DFT results

Ni₂PtMn [Pmm2], -1% (001) biaxial strain
functional: DFT-PBEsol
cell volume per atom: 12.2 Å³/atom

V₄HfC₂N₃ [R3m], P = 8 GPa
functional: DFT-PBEsol
computed VBM–CBM gap: 0.00 eV

InAg₃ [P6̄m2]
functional: DFT-PBEsol
Debye temperature from elastic constants: 213.1 K

zincblende cadmium telluride, +1.2% (001) biaxial strain
functional: GW (G0W0@LDA)
computed VBM–CBM gap: 1.06 eV
observed: unstrained CdTe (F-43m): band gap 1.5 eV (single crystal, 300 K, photoacoustic absorption edge)

ordered HgS₀.₅Se₀.₅ [R3̄m], at the lattice parameters of Pb₂SSe
functional: DFT (LDA)
computed VBM–CBM gap: 0.00 eV

boron nitride (BN) [P6̄m2], -0.8% (0001) biaxial strain
functional: GFN1-xTB (tight binding)
cell volume per atom: 9.1 Å³/atom
observed: unstrained BN (F-43m): volume 5.91 Å³/atom (diffraction)

VLiO₂ [R3̄m]
functional: DFT-r2SCAN
density of states within about 0.2 eV of the Fermi energy: 0.516 states/eV per atom
Fermi velocity averaged over the Fermi surface: 2.897 10⁵ m/s

LuLaK₂Te₄ [C2/m]
functional: HSE06@PBE
computed Eg^dir: 2.138 eV